| formula | symmetry | case | experiment | method | remark | result |
|---|---|---|---|---|---|---|
| Ta2AgNaS6 | C2/m | tungsten atom occupying a tantalum lattice site, on 1 of 6 sublattice sites | - | DFT-PBE | - | calculated E_LUMO − E_HOMO 0.000 eV |
| SnGeO4 | Cmmm | neutral tin-on-germanium antisite defect, 24-atom cell, chemical potentials of the pure elements | - | SCAN | doubtful: it includes the strain energy of another functional's geometry | formation energy E_f -0.20 eV |
| PdPtSi2 | P2_1/m | (010) face, 5.4 Å thick layer | - | DFT-PBE | - | average DOS within approximately ±0.2 eV of the Fermi level 0.427 states/eV per atom |
| Se (elemental selenium) | P3_121 | substitutional bromine dopant, on 1 of 27 sublattice sites | - | DFT-PBEsol | - | energy of substitution 0.46 eV |
| In2Al8P5Sb2As3 | Cm | - | - | rSCAN | doubtful: it includes the strain energy of another functional's geometry | mixing energy relative to In2Al8P5Sb5 and In2Al8P5As5 in the Cm structure 9.744 meV per atom |
| L12 AuCu3 | Pm-3m | (111) surface, 10.7 Å film | - | DFT-PBE | doubtful: it includes the strain energy of another functional's geometry | surface energy 1.33 J/m² |
| AlIn2Sb3 | P3m1 | - | - | DFT (LDA) | - | calculated band-gap energy 0.00 eV |
| GaInN2 | Cm | (010) face, 5.0 Å thick layer | In0.5Ga0.5N (alloy, wurtzite, P63mc): band gap 1.75 eV (film, 295 K, optical absorption) | RPBE | - | calculated Eg (direct) 0.695 eV |
| KF (potassium fluoride) | Fm-3m | (110) face, 7.5 Å thick layer | - | DFT-PBEsol | - | surface energy 0.42 J/m² |
| fcc metallic rhodium | - | (111) face, 6.6 Å thick layer | - | DFT-PBE | - | surface energy 2.03 J/m² |
| Zr2O2STe | P21 | (100) surface, 5.8 Å film | - | DFT-PBE | - | E_vac − E_CBM 3.96 eV |
| ZrNbCN | R3m | neutral Nb vacancy, 28-atom cell, from the pure elements | - | DFT (r2SCAN) | - | formation energy E_f 3.43 eV |
| YAgCs2F6 | Fm-3m | neutral yttrium-on-silver antisite defect, 40-atom cell, chemical potentials of the pure elements | - | WC | doubtful: it includes the strain energy of another functional's geometry | formation energy E_f -1.46 eV |
| beta-cobalt metal | - | (111) face, 10.0 Å thick layer | Co (Fm-3m): mean surface energy 2.282 J/m² (high temperature, near melting point) | MACE-MPA-0 (machine-learned potential) | - | surface energy 2.26 J/m² |
| β-Ga2Se3 | Cc | (010) surface, 12.0 Å film | bulk Ga2Se3 (β, Cc): band gap 1.98 eV (300 K, electrical) | HSE06@PBE | - | calculated band-gap energy 2.11 eV |
| Al5GaP4Sb2 | Cm | - | - | DFT-PBEsol | - | enthalpy of formation -0.32 eV/atom |